DFT results

α-LiGaO2 [R-3m, no. 166], ε_[0001] = -1.5%, uniaxial by PBEsol (remark: without LO-TO splitting) -> highest-frequency Γ mode without LO–TO splitting 570 cm⁻¹
NaZn2Ge2 [I4/mmm, no. 139], ε_[001] = +1%, uniaxial by PBEsol (remark: without LO-TO splitting) -> highest-frequency Γ mode without LO–TO splitting 246 cm⁻¹
ordered PbS0.5Se0.5 [R-3m, no. 166] by LDA (remark: without LO-TO splitting) -> highest-frequency Γ mode without LO–TO splitting 193 cm⁻¹
La2ScYO6 [P2_1/c, no. 14] by PBEsol (remark: without LO-TO splitting) -> highest-frequency Γ mode without LO–TO splitting 627 cm⁻¹
Ti2NbW3Al10 [P4mm] by PET-OMAD-S (machine-learned potential) (remark: without LO-TO splitting) -> highest-frequency Γ mode without LO–TO splitting 360 cm⁻¹
ordered Cd0.5Zn0.5Te [R3m, no. 160], pressure: 0.5 GPa by bond-order (force field) (remark: without LO-TO splitting) -> highest-frequency Γ mode without LO–TO splitting 228 cm⁻¹
wurtzite GaAs [P6_3mc, no. 186], ε_[0001] = -0.75%, uniaxial by r2SCAN (remark: without LO-TO splitting) -> highest-frequency Γ mode without LO–TO splitting 273 cm⁻¹ [measured: GaAs (P63mc): highest zone-centre phonon 267 cm⁻¹ (nanostructure, Raman scattering at room temperature)]
zinc-blende AlP [F-43m, no. 216] by PBE+D4 (remark: without LO-TO splitting) -> highest-frequency Γ mode without LO–TO splitting 442 cm⁻¹ [measured: zone-centre TO phonon 13.2 THz]
HfSi5N8 [Pm, no. 6] by GFN1-xTB (tight binding) (remark: without LO-TO splitting) -> highest-frequency Γ mode without LO–TO splitting 964 cm⁻¹
ScPb2SbO6 [Fm-3m, no. 225] by PBE (remark: without LO-TO splitting) -> highest-frequency Γ mode without LO–TO splitting 762 cm⁻¹
NaCa2Nb3O10 [P4/mmm, no. 123] by r2SCAN (remark: without LO-TO splitting) -> highest-frequency Γ mode without LO–TO splitting 938 cm⁻¹
Li3NbS4 [P-43m, no. 215], biaxial ε∥ = +1.5%, (001) plane by optB88-vdW (remark: without LO-TO splitting) -> highest-frequency Γ mode without LO–TO splitting 480 cm⁻¹
YIn2BN4 [I4/mmm, no. 139] by PBE (remark: without LO-TO splitting) -> highest-frequency Γ mode without LO–TO splitting 945 cm⁻¹
SnSi5C6 [Cm, no. 8] by SevenNet-l3i5 (machine-learned potential) (remark: without LO-TO splitting) -> highest-frequency Γ mode without LO–TO splitting 843 cm⁻¹
PdTe2 [P-3m1, no. 164], under biaxial strain of -3% in the (0001) plane, other dimensions fixed by PBE (remark: without LO-TO splitting) -> highest-frequency Γ mode without LO–TO splitting 188 cm⁻¹
InAlO3 [P6_3/mmc, no. 194] by PBEsol (remark: without LO-TO splitting) -> highest-frequency Γ mode without LO–TO splitting 760 cm⁻¹
HfTe2 [P-3m1, no. 164] by optB88-vdW (remark: without LO-TO splitting) -> highest-frequency Γ mode without LO–TO splitting 172 cm⁻¹
2H delafossite CuGaO2, biaxial ε∥ = +2%, (0001) plane by PBEsol+D4 (remark: without LO-TO splitting) -> highest-frequency Γ mode without LO–TO splitting 755 cm⁻¹ [measured: unstrained CuGaO2 (rhombohedral delafossite, R-3m): highest zone-centre phonon 729 cm⁻¹ (Raman spectroscopy)]
CuAlTi2O6 [R3, no. 146], biaxial ε∥ = -2.25%, (0001) plane by PBEsol (remark: without LO-TO splitting) -> highest-frequency Γ mode without LO–TO splitting 737 cm⁻¹
In4NPAs2 [I-4, no. 82] by MACE-MPA-0+D3(BJ) (machine-learned potential) (remark: without LO-TO splitting) -> highest-frequency Γ mode without LO–TO splitting 446 cm⁻¹
Au2AgSn [P-6m2, no. 187] by SevenNet-l3i5 (machine-learned potential) (remark: without LO-TO splitting) -> highest-frequency Γ mode without LO–TO splitting 150 cm⁻¹
Ag4Pd [Ccce, no. 68] by MACE-MPA-0 (machine-learned potential) (remark: without LO-TO splitting) -> highest-frequency Γ mode without LO–TO splitting 176 cm⁻¹
wurtzite CdSe, under biaxial strain of +1.6% in the (11-20) plane, other dimensions fixed by PET-OMAD-S (machine-learned potential) (remark: without LO-TO splitting) -> highest-frequency Γ mode without LO–TO splitting 172 cm⁻¹
ferroelectric NaNO2, ε_[001] = -0.8%, uniaxial by BLYP+D3(BJ) (remark: without LO-TO splitting) -> highest-frequency Γ mode without LO–TO splitting 1266 cm⁻¹ [measured: unstrained NaNO2 (ferroelectric, Imm2): highest zone-centre phonon 1320 cm⁻¹ (298 K, nu1 internal mode, A1; only TO frequencies listed)]